DFT-LDA gives Li2AuSb (No. 216) (+1.5% [110] uniaxial strain) a mean atomic volume of 17.0 A^3/atom. Experimentally, unstrained Li2AuSb (F-43m) has a volume of 16.71 Å³/atom (diffraction).